1. rhombohedral Pb7Si (space group R3m): r²SCAN atomic volume 39 Å³ per atom
2. rock salt GaTe, -3% uniaxial strain along [111]: LDA atomic volume 24 Å³ per atom; vs observed: unstrained GaTe (C2/m): volume 29.94 Å³/atom (diffraction)